{"compound": "As4SO7", "space_group": "#2", "system": "at 4.5 GPa", "method": "r²SCAN+D3(BJ)", "cell volume per atom [Å3/atom]": 13.8}
{"compound": "Fr3KBr4", "space_group": "Cmmm", "system": "+3% uniaxial strain along [010]", "method": "v2-sregTM", "effective mass of electrons [m_0]": 0.37}
{"compound": "Ba2Cu2Cr2TeS5", "space_group": "#6", "method": "HSE06", "computed bandgap [eV]": 1.31}
{"compound": "scandium zinc silicide Sc3Zn4Si4", "space_group": "#71", "system": "-3.6% uniaxial strain along [010]", "method": "PBEsol", "D(E) averaged from about 0.4 eV below to about 0.4 eV above EF [states/eV per atom]": 0.426, "E_strained − E_unstrained [meV/atom]": 9.327, "uniaxial stress (tension positive) [GPa]": -4.946}
{"compound": "hafnium zirconium lead oxide Hf2ZrPbO8", "space_group": "#111", "method": "TPSS", "cell volume per atom [Å3/atom]": 11.5}
{"compound": "Cs2AgAuSe2", "space_group": "P-6m2", "method": "LDA+SOC", "cell volume per atom [Å3/atom]": 29.5}
{"compound": "barium hafnium zirconium antimonide Ba3HfZr2Sb6", "space_group": "#12", "method": "BEEF-vdW", "cell volume per atom [Å3/atom]": 32.9}
{"compound": "Ca8Zn6CdIn", "space_group": "Cmmm", "method": "PET-OMat-S (machine-learned potential)", "cell volume per atom [Å3/atom]": 26.0}
{"compound": "CoIrNi4Zn2C2", "space_group": "#139", "method": "r²SCAN", "cell volume per atom [Å3/atom]": 10.8}
{"compound": "HfZrTiNi4As3P", "space_group": "#6", "system": "+1% biaxial strain in the (001) plane", "method": "r²SCAN", "maximum distance from As to its first-shell neighbors [angstrom]": 2.784, "perpendicular strain ε⊥ along the (001) normal [%]": -0.743}
{"compound": "barium calcium palladium silicide BaCaPd2Si2", "space_group": "#99", "system": "on the lattice of BaCaNi2Si2", "method": "OFR2", "D(E) averaged from about 0.2 eV below to about 0.2 eV above EF [states/eV per atom]": 0.675}
{"compound": "Nb3Ga2", "space_group": "P4/mbm", "method": "PET-OMat-S (machine-learned potential)", "cell volume per atom [Å3/atom]": 17.1, "measured": "volume 16.77 Å³/atom (diffraction)"}
{"compound": "Ba2SrSn2O7", "space_group": "I4/mmm", "system": "at 5 GPa", "method": "SevenNet-l3i5 (machine-learned potential)", "cell volume per atom [Å3/atom]": 15.1}
{"compound": "NpCuPO", "space_group": "#129", "system": "+0.8% uniaxial strain along [001]", "method": "PBEsol", "unit-cell parameter a [angstrom]": 3.709, "c [angstrom]": 8.122, "mass per unit volume [g/cm³]": 10.33, "average nearest-neighbor distance ⟨dNN⟩ [angstrom]": 2.306, "shortest center-to-vertex distance in the O coordination polyhedron [angstrom]": 2.269, "maximum distance from O to its first-shell neighbors [angstrom]": 2.269, "measured": "unstrained NpCuPO (P4/nmm): a = 3.773, c = 8.189 Å (100 K, diffraction)"}
{"compound": "intermetallic Co3Pt2", "space_group": "#164", "system": "+0.75% biaxial strain in the (0001) plane", "method": "PBEsol", "unit-cell parameter a [angstrom]": 2.651, "c [angstrom]": 21.02, "mass per unit volume [g/cm³]": 14.72, "average nearest-neighbor distance ⟨dNN⟩ [angstrom]": 2.505, "shortest center-to-vertex distance in the Pt coordination polyhedron [angstrom]": 2.604, "maximum distance from Pt to its first-shell neighbors [angstrom]": 2.878}
{"compound": "Pb2Mg3S4Se", "space_group": "#160", "method": "TM", "computed bandgap [eV]": 0.90}
{"compound": "Ba2TiOS3", "space_group": "#71", "method": "HSEsol", "computed bandgap [eV]": 1.68}
{"compound": "C6H2Br2N2O", "space_group": "#19", "system": "at 3 GPa", "method": "rVV10", "computed bandgap [eV]": 1.55}
{"compound": "Ba4BiTe2I", "space_group": "#139", "method": "GW (G0W0@r²SCAN)", "computed bandgap [eV]": 1.43}
{"compound": "UO3", "space_group": "P6/mmm", "method": "HISS", "computed smallest direct gap [eV]": 2.507, "median energy of optical transitions [eV]": 5.952, "measured": "UO3 (P21): band gap 2.17 eV (experimental value quoted from Idriss)"}
{"compound": "barium hafnium oxide Ba4Hf3O10", "space_group": "#139", "method": "HSE06", "computed bandgap [eV]": 5.15}
{"compound": "Ti3CrCN", "space_group": "#38", "method": "HSE06", "D(E) averaged from about 0.2 eV below to about 0.2 eV above EF [states/eV per atom]": 0.278, "DOS spin polarization near EF [%]": -27.32, "maximum site-projected spin moment [Bohr magnetons]": 1.858}
{"compound": "Pd2TeSeS2", "space_group": "#1", "system": "P1 order with 56% unlike pairs", "method": "AM05", "computed bandgap [eV]": 0.25}
{"compound": "manganese antimonide Mn3Sb", "space_group": "#63", "system": "on the lattice of Mn3As", "method": "r²SCAN", "D(E) averaged from about 0.2 eV below to about 0.2 eV above EF [states/eV per atom]": 0.642, "DOS spin polarization near EF [%]": -25.67, "maximum site-projected spin moment [Bohr magnetons]": 3.753}
{"compound": "C2N2Te2", "space_group": "#19", "system": "at 4 GPa", "method": "HSE06+D3", "remark": "doubtful: two programs disagree under rev-vdW-DF2", "directionally averaged hole effective mass (harmonic mean) [m_0]": 1.967}
{"compound": "Li2RhO3", "space_group": "Immm", "method": "BLYP", "D(E) averaged from about 0.2 eV below to about 0.2 eV above EF [states/eV per atom]": 0.507}
{"compound": "silver copper aluminum sulfide AgCuAl2S4", "space_group": "#121", "system": "+1.5% biaxial strain in the (001) plane", "method": "r²SCAN", "directionally averaged hole effective mass (harmonic mean) [m_0]": 0.705, "E_strained − E_unstrained [meV/atom]": 2.446, "direction-averaged in-plane stress σip (positive for tension) [GPa]": 1.355}
{"compound": "LiHfPd2", "space_group": "Fm-3m", "system": "on the lattice of MgHfPd2", "method": "LDA", "bulk elastic modulus [GPa]": 105}
{"compound": "La3Mn2N3P2", "space_group": "#139", "method": "PBEsol", "bulk elastic modulus [GPa]": 162}
{"compound": "Hg4Sn2S3Te3", "space_group": "P3m1", "method": "PBEsol", "D(E) averaged from about 0.4 eV below to about 0.4 eV above EF [states/eV per atom]": 0.287}
{"compound": "intermetallic W2MnPtNi2", "space_group": "#99", "method": "LAK", "remark": "not the ground state", "net spin moment [μB per atom]": 0.73}
{"compound": "RbNaAg2Te2", "space_group": "P-3m1", "method": "r²SCAN", "computed bandgap [eV]": 0.93}